Calculated properties

With r2SCAN, we obtain for ordered MnSe₀.₇₅Te₀.₂₅ [Pmm2, No. 25] a hole mass (harmonic mean over directions) of 0.242 m_e and a largest spin moment on one atom of 4.286 μB.
Calculations on Ni₃TeO₆ [R3, No. 146] ((0001)-plane biaxial strain: -1%) with r2SCAN yield a hole mass (harmonic mean over directions) of 3.800 m_e, a largest spin moment on one atom of 1.662 μB, an energy relative to the unstrained cell of 2.310 meV/atom and a mean in-plane stress, positive in tension of -3.461 GPa. As measured, unstrained Ni3TeO6 (R3) has an ordered moment of 2.03 μB (for Ni, neutron powder diffraction).
Calculations on ordered Cd₀.₅Zn₀.₅Te [P3m1, No. 156] ((0001) in-plane biaxial strain of +1.6%, no out-of-plane cell relaxation) with PBE+D3(BJ) yield a hole mass (harmonic mean over directions) of 0.203 m_e.
Calculations on KBiTi₂O₆ [Fm3̄m, No. 225] (lattice fixed to that of KBiHf₂O₆) with r2SCAN+SOC (remark: doubtful) yield a hole mass (harmonic mean over directions) of 1.616 m_e.